Computed values

Q: What does r²SCAN give for rhombohedral Al2B3P4As (R3m, #160) (ε_biax = -3% in the (0001) plane, all other strains zero) (remark: doubtful: the gap is so narrow that the bands may be crossed or inverted)?
A: The calculated bandgap energy is 0.10 eV.

Task: estimate the vdW-DF2 result for monoclinic Cr2TaHfC4 (P2/m, #10) (remark: not the ground state).
Answer: magnetic moment per atom 0.46 μB per atom

Q: What does rev-vdW-DF2 give for trigonal W2MoSe4Te2 (P3m1, #156)?
A: The volume is 22.8 Å3/atom.

Task: estimate the PET-OMat-S (machine-learned potential) result for trigonal NbPt3Se6Te2 (P3m1, #156) (remark: doubtful: it includes the strain energy of another functional's geometry).
Answer: heat of formation -0.45 eV/atom

Q: What does rev-vdW-DF2 give for orthorhombic sulfurous anhydride (Aea2, #41)?
A: The G_H is 5.46 GPa, the Young's modulus (Voigt–Reuss–Hill average) is 13.89 GPa and the Poisson's ratio from the Hill-averaged bulk and shear moduli is 0.272.

Q: What does GGA-PBEsol give for Mg4Nb2O9 (P63/m)?
A: The heat of formation is -2.77 eV/atom.
As measured, Mg4Nb2O9 (P-3c1) has a formation enthalpy of -4424 kJ/mol (powder, DSC heat of reaction of MgO with Nb2O5).

Q: What does r2SCAN+rVV10 give for rhombohedral Ge6SnSe8 (R-3, #148) (+3.6% [1-100]/[0001] shear strain)?
A: The calculated minimum direct energy gap is 0.633 eV.

Q: What does HSEsol give for CuSbF6 (Fm-3m)?
A: The largest local magnetic moment (spin contribution) is 0.003 μ_B.

Q: What does r²SCAN give for orthorhombic Ti2Ru7 (Fmmm, #69) (uniaxial strain ε = +1.5% along [001])?
A: The volume is 14.6 Å3/atom.

Q: What does PET-MAD-S 1.6 (machine-learned potential) give for monoclinic RbAg2TlSe2 (C2/m, #12)?
A: The incompressibility is 33 GPa.

Task: estimate the Tersoff (force field) result for monoclinic ordered Ge0.75Si0.25 (P21/m, #11) ((001) biaxial strain, ε = -1%).
Answer: lowest zone-center optical phonon frequency (negative if imaginary) 108.2 cm^-1

Q: What does GGA-PBEsol give for monoclinic Zr2Nb2C3 (C2/m, #12)?
A: The heat of formation is -0.81 eV/atom.